Computed values

Within r2SCAN+rVV10, a sheet of 3R-MoS2 (R3m) (3 layers) (remark: doubtful) is found to have an IP of 5.63 eV. In experiments on MoS2 (2H monolayer, P63/mmc), the ionisation energy is 6.02 eV (monolayer, UPS). Within DFT-r2SCAN, the (10-11) surface of T2-MgAl2C2 (P-3m1) (7.9 Å film) is found to have an IP of 3.65 eV. A freestanding sheet of SnPtSSe3 (Pm) (1L nanosheet) was studied in vdW-DF-cx (remark: doubtful), where its IP equals 5.39 eV. A freestanding sheet of SnBiSbSe4 (R3m) (2-layer) was studied in rVV10 (remark: doubtful), where its IP equals 5.48 eV. A freestanding sheet of GeSSe (P3m1) (2-layer) was studied in DFT-HSE06 (remark: doubtful: the step to a band edge, which was taken from another method's bands, may not hold here), where its IP equals 5.93 eV. The (010) surface of TlVO3 (Pbcm) (21.9 Å thick) was studied in DFT-PBEsol, where its IP equals 6.94 eV. A freestanding sheet of 3R-WS2 (5-layer) was studied in rev-vdW-DF2 (remark: doubtful), where its IP equals 5.12 eV. Experiment gives WS2 (R3m) an ionisation energy of 5.74 eV (film, 1 layer). A sheet of Hf2ZrTiS8 (P2/m) (2 layers) was studied in r2SCAN+D3(BJ), where its IP equals 6.56 eV. The (110) surface of β-GaN (9.5 Å thick) was studied in HSE06@PBE, where its IP equals 6.66 eV. Measurements on GaN (P63mc) find an ionisation energy of 7.5 eV (p-type; sum of electron affinity and band gap). Within DFT-PBE, the (11-20) surface of wurtzite BeO (5.4 Å thick) is found to have an IP of 7.07 eV. Within PBE0@PBE, the (10-10) surface of wurtzite GaP (P6_3mc) (10.1 Å thick) is found to have an IP of 6.04 eV. When GaP (F-43m) is measured, the ionisation energy is 6 eV (approximate). Within HSE06@PBE, a freestanding sheet of In6Te3Se2S (remark: doubtful) is found to have an IP of 5.99 eV. Within HSEsol, a sheet of ZnAlGaP2I2 (remark: doubtful: the step to a band edge, which was taken from another method's bands, may not hold here) is found to have an IP of 6.06 eV. Within DFT-PBEsol, the (100) surface of SiSn (Imm2) (6.3-Å-thick slab passivated with hydrogen) is found to have an IP of 4.65 eV. The (100) surface of polar orthorhombic ZrO2 (7.9 Å thick) was studied in DFT-r2SCAN, where its IP equals 7.60 eV. Within r2SCAN+D4, the (10-10) surface of wurtzite MgTe (P6_3mc) (16.0 Å thick) is found to have an IP of 6.11 eV.